Calculated properties

formula & symmetry & system & expt. & method & remark & result \\
\hline
scheelite SrWO4 & I4_1/a & - & - & GW (G0W0@HSE06) & - & calculated smallest direct gap 7.123 eV \\
Mg4CdHgSe6 & P1 & - & - & BLYP+D3 & doubtful: it includes the strain energy of another functional's geometry & energy of formation -1.22 eV per atom \\
K2Cu & P6/mmm & - & - & PBEsol & - & volume 34.4 Å³ per atom \\
Co2CuAl3 & P4/mmm & - & - & r²SCAN & - & density of states within about 0.2 eV of the Fermi level 0.372 states/eV per atom \\
monoclinic AgCNS & - & -1.5% uniaxial strain along [100] & - & PBEsol & doubtful: it relaxed to a cell whose proportions differ from the given one's by over 8% & mean electron mass 0.52 electron masses \\
Ba3SrGe2O6 & P-3m1 & - & - & PBEsol & - & hole mass (harmonic mean over directions) 1.001 m_e \\
BaCaMo2O8 & I-4 & - & - & LDA & doubtful & mean electron mass 2.16 electron masses \\
PbB2HfO6 & R-3 & - & - & LAK & - & volume 12.4 Å³ per atom \\
Co4PtAl3 & P4mm & - & - & WC & - & density of states within about 0.2 eV of the Fermi level 0.577 states/eV per atom; spin polarisation near the Fermi level -27.57 %; largest spin moment on one atom 1.770 μB \\
TiNi2Si6 & P-3m1 & -1% biaxial strain in the (0001) plane & - & TASK & - & density of states within about 0.2 eV of the Fermi level 0.301 states/eV per atom \\
LaYMnRh2 & Pmmm & - & - & PBEsol & - & energy of formation -0.47 eV per atom \\
C3S8 & P-1 & at 1.5 GPa & - & optPBE-vdW & - & calculated smallest direct gap 1.501 eV \\
UH2O4 & Cmce & - & a = 4.242, b = 10.302, c = 6.868 Å (single crystal, single-crystal X-ray diffraction, on the paper's own axes), density 6.73 g/cm³ (α) & r²SCAN & - & lattice constant a 4.231 Å; lattice constant b 10.31 Å; lattice constant c 6.898 Å; density 6.711 g/cm³; mean distance to the nearest neighbour 1.323 Å \\
Ti5C2N3 & Immm & +1.5% biaxial strain in the (001) plane & - & SevenNet-0 (machine-learned potential) & - & volume 10.0 Å³ per atom \\
Pd2AuSn & P4/mmm & - & - & r²SCAN & - & elastic Debye temperature 212.2 K \\
ZrS2 & P6_3mc & +1% biaxial strain in the (0001) plane & - & LDA & - & hole mass (harmonic mean over directions) 0.835 m_e \\
Ir3PdCu2 & P4mm & - & - & BEEF-vdW & - & calculated band gap 0.00 eV \\
CoPt6In & P4/mmm & +0.5% biaxial strain in the (001) plane & - & PBEsol & not the ground state & lattice constant a 3.928 Å; lattice constant c 7.818 Å; density 18.51 g/cm³; mean distance to the nearest neighbour 2.718 Å; shortest distance from Pt to its first shell of neighbours 2.698 Å; longest distance from Pt to its first shell of neighbours 2.845 Å \\
Nb2Co2Al & Immm & - & - & SevenNet-0 (machine-learned potential) & - & energy of formation -0.30 eV per atom \\
B2 NiGa & Pm-3m & - & formation enthalpy -91 kJ/mol (B2) & PBEsol & - & energy of formation -0.41 eV per atom \\
KIrTe2 & P-3m1 & - & - & SevenNet-0 (machine-learned potential) & - & bulk modulus 42 GPa \\
Rb2LiNF6 & Fm-3m & - & - & SCAN+rVV10 & - & volume 12.5 Å³ per atom \\
FePtF6 & P-31c & - & - & MACE-MPA-0 (machine-learned potential) & without LO-TO splitting & top optical phonon 549 cm⁻¹ \\
LuPdAl & Pnma & - & - & PBEsol+DMFT & - & largest lasting moment of a d shell in the paramagnet 0.000 μB; largest instantaneous moment of a d shell 0.767 μB; mass enhancement of the quasiparticles 1.004 \\